Simulation summary

With DFT (PBEsol), we obtain for ordered Sn0.25Ge0.75 in P-4m2, no. 115 (+2% [110] uniaxial strain) a mean transverse strain of -0.587 %.
Calculations on half-Heusler ZrNiGe with DFT (PBEsol) yield a hole mass (harmonic mean over directions) of 0.595 m_e, a shear modulus (Hill average) of 86.34 GPa, a Young's modulus (Hill average) of 217.8 GPa, an elastic constant C11 of 268.9 GPa and an elastic constant C12 of 93.77 GPa.
With PET-OMAD-S (machine-learned potential), we obtain for ordered PbGe0.5Si0.5 in C2/m, no. 12 a volume of 30.5 Å³ per atom.
With PET-MAD-S 1.6+D3(BJ) (machine-learned potential), we obtain for ordered WS1.25Se0.75 in Cm, no. 8 (Cm ordering, 40% unlike pairs) an energy relative to the Cm order with 35% unlike pairs of -1.777 meV/atom.
Calculations on WVSe2Te2 in P-6m2, no. 187 (moments aligned ferromagnetically) with DFT (PBEsol) yield a largest spin moment on one atom of 0.726 μB.
Calculations on a sheet of As2O3 with DFT (PBEsol) yield a formation energy of -1.23 eV per atom.
With r2SCAN+D3(BJ), we obtain for Zn3In2S6 in P3m1 a lattice constant a of 3.855 Å, a lattice constant c of 18.13 Å, a density of 4.398 g/cm³, a mean distance to the nearest neighbour of 2.366 Å, a shortest distance from In to its first shell of neighbours of 2.441 Å and a longest distance from In to its first shell of neighbours of 2.666 Å. Experiment gives it a = 3.87, c = 18.9 Å (diffraction). Experiment gives Zn3In2S6 (hexagonal) a density of 4.31 g/cm³ (calculated from lattice parameters).
Calculations on Li2TaNbO6 in C2, no. 5 (+1% [001] uniaxial strain) with PBE0@PBE yield a computed band gap of 6.52 eV.
Calculations on InSc3O6 in Pm with vdW-DF-cx yield a computed band gap of 2.78 eV.
Calculations on FePtPd2 in F-43m, no. 216 with DFT (PBEsol) yield a computed band gap of 0.00 eV.
With vdW-DF-cx, we obtain for an ultrathin sheet of GeSb2Se4 (strained -0.8% along both in-plane axes) (remark: doubtful) an ionization potential of 4.79 eV.
With HSE06 hybrid DFT, we obtain for Ba2TiRuO6 in P4/mmm, no. 123 (+1.5% (100) biaxial strain, out-of-plane dimension fixed) (remark: doubtful) a largest spin moment on one atom of 0.086 μB.
Calculations on Cu2InGaO4 in P-3m1, no. 164 with DFT (PBE) yield a bulk modulus of 130 GPa.
With DFT-LDA, we obtain for B1 yttrium(III) nitride a bulk modulus of 180 GPa.
Calculations on Al4PAs2Sb in Amm2, no. 38 with PET-OMat-S (machine-learned potential) yield a shear modulus (Hill average) of 35.38 GPa and a Young's modulus (Hill average) of 89.46 GPa.
Calculations on Al3As2Sb in I-4m2, no. 119 with PET-MAD-S 1.6 (machine-learned potential) yield a bulk modulus of 61 GPa.